Simulation summary

Cu2SnBr6 (R-3) (under an applied pressure of 2 GPa) was studied in rVV10 (remark: without LO-TO splitting), where its maximum zone-center phonon frequency (no LO-TO splitting) equals 209 1/cm.
AgTi4 (I4/mmm) was studied in DFT (r2SCAN) (remark: without LO-TO splitting), where its maximum zone-center phonon frequency (no LO-TO splitting) equals 250 1/cm.
Measurements on unstrained MgCO3 (R-3c) find a highest zone-centre phonon of 1446 cm⁻¹ (single crystal, Raman). MgCO3 (P321) ([0001] axis strained uniaxially by -2%) was studied in DFT (r2SCAN) (remark: without LO-TO splitting), where its maximum zone-center phonon frequency (no LO-TO splitting) equals 1474 1/cm.
Within r2SCAN+rVV10, WTe3Se8 (R-3m) (under an applied pressure of 2 GPa) (remark: without LO-TO splitting) is found to have a maximum zone-center phonon frequency (no LO-TO splitting) of 222 1/cm.
Experimentally, unstrained AgInO2 (3-layer polytype, R-3m) has a highest zone-centre phonon of 614 cm⁻¹ (powder, Raman). Within BLYP, delafossite AgInO2 ([11-20] axis strained uniaxially by -3%) (remark: without LO-TO splitting) is found to have a maximum zone-center phonon frequency (no LO-TO splitting) of 556 1/cm.
FeSbAs (Pmn21) was studied in PET-OMat-S (machine-learned potential) (remark: without LO-TO splitting), where its maximum zone-center phonon frequency (no LO-TO splitting) equals 284 1/cm.
Within DFT (r2SCAN), Pd5Ge (C2/m) (at the lattice parameters of Ni5Ge) (remark: without LO-TO splitting) is found to have a maximum zone-center phonon frequency (no LO-TO splitting) of 416 1/cm.
V4Au (I4/m) (on the lattice of Ta4Au) was studied in DFT-PBEsol (remark: without LO-TO splitting), where its maximum zone-center phonon frequency (no LO-TO splitting) equals 203 1/cm.
Within DFT (r2SCAN), Al5N4As (I-4m2) (remark: without LO-TO splitting) is found to have a maximum zone-center phonon frequency (no LO-TO splitting) of 759 1/cm.
Within DFT (LDA), δ1-MoN (+2.4% [11-20]/[0001] shear strain) (remark: without LO-TO splitting) is found to have a maximum zone-center phonon frequency (no LO-TO splitting) of 560 1/cm.
Ti3ReNi2 (P4/mmm) ([100] axis strained uniaxially by -1.5%) was studied in hybrid DFT (HSE06) (remark: without LO-TO splitting), where its maximum zone-center phonon frequency (no LO-TO splitting) equals 331 1/cm.
Within DFT-PBEsol, CsKSe (R-3m) (remark: without LO-TO splitting) is found to have a maximum zone-center phonon frequency (no LO-TO splitting) of 128 1/cm.
Within HSE06+D3(BJ), LiHgBr3 (C2/m) (remark: without LO-TO splitting) is found to have a maximum zone-center phonon frequency (no LO-TO splitting) of 292 1/cm.
Mg3MoAs4 (Pmn21) was studied in DFT-PBEsol (remark: without LO-TO splitting), where its maximum zone-center phonon frequency (no LO-TO splitting) equals 315 1/cm.
MnCo2Sn (Fm-3m) (+1.12% shear strain between [110] and [001]) was studied in DFT (r2SCAN) (remark: without LO-TO splitting), where its maximum zone-center phonon frequency (no LO-TO splitting) equals 254 1/cm.
Within DFT-PBEsol, Ca2ZnO3 (Cmc21) (remark: without LO-TO splitting) is found to have a maximum zone-center phonon frequency (no LO-TO splitting) of 534 1/cm.